DFT results

NaTl2TaO4 (Cm) was studied in r2SCAN, where its hole conductivity effective mass (directional harmonic mean) equals 1.295 m_0.
CaAgCsTe2 (I-4m2) was studied in PBEsol (remark: doubtful: two programs disagree under PBEsol), where its Poisson's ratio (Voigt–Reuss–Hill average) equals 0.272, its polycrystalline shear wave velocity equals 1.430 km s⁻¹ and its Debye temperature Θ_D from the average sound velocity equals 144.4 K.
LaSc2InN (P4/mmm) was studied in PBEsol, where its V/N equals 20 Å³ per atom.
Within PBEsol+D3, GaAl2PAs2 (P3m1) (+2.4% biaxial strain in the (0001) plane, other dimensions held) is found to have an E(ε) − E(0) of 14.50 meV/atom and a mean in-plane stress (negative in compression) of 4.238 GPa.
Within r2SCAN, GaCdF6 (R-3) is found to have a N(E) within ~0.2 eV of E_F of 1.144 states/eV per atom.
Within r2SCAN, monoclinic Ga2Se3 (-0.8% biaxial strain in the (001) plane) is found to have a V/N of 25 Å³ per atom. Measurements on unstrained Ga2Se3 (Cc) find a volume of 24.56 Å³/atom (diffraction).
Within r2SCAN+D3(BJ)-ATM, VLuO4 (Cmcm) is found to have a lowest zone-center optical phonon frequency (negative if imaginary) of 68.61 1/cm, a direction-averaged optical dielectric constant of 3.794 and a mean long-wavelength refractive index of 1.948.
MoSiGe (P3_212) (+1.5% biaxial strain in the (0001) plane, other dimensions held) was studied in PET-MAD-S 1.6 (machine-learned potential), where its lowest zone-center optical phonon frequency (negative if imaginary) equals 141.9 1/cm.
Ir2Nb3V3 (R32) was studied in WC (remark: doubtful: it includes the strain energy of another functional's geometry), where its formation energy equals -0.4 eV atom⁻¹.
Within WC, ordered Rb0.5K0.5AgTe (P-3m1) is found to have a V/N of 32 Å³ per atom.
MgHfIrGa (F-43m) was studied in PET-OMAD-S (machine-learned potential), where its V/N equals 16 Å³ per atom.
W2O3 (R-3c) was studied in HSE06, where its V/N equals 10 Å³ per atom.